DFT results

Crystal	Symmetry	System	Functional	Result	measured
V2BiYO8(100)	I-4m2	10.8 Å film	HSE12+SOC	calculated smallest direct gap 4.394 eV	bulk Bi0.5Y0.5VO4 (alloy, I41/amd): band gap 2.7 eV (diffuse reflectance onset)
Li2LaBiSe4	P2/m	Sb substituting for Se (next to 2 Bi, 1 La and 3 Li), 1 in 16	hybrid DFT (HSE06)	calculated widest gap near the Fermi level 0.539 eV; calculated gap between filled and empty levels 0.000 eV	-
Mg6La2Si3	P31m	neutral La vacancy, 66-atom cell	AM05	density of states within about 0.4 eV of the Fermi level 0.319 states/eV per atom	-
InNb4C2P(11-20)	P-6m2	4.8 Å film	DFT (r2SCAN)	work function 3.95 eV	-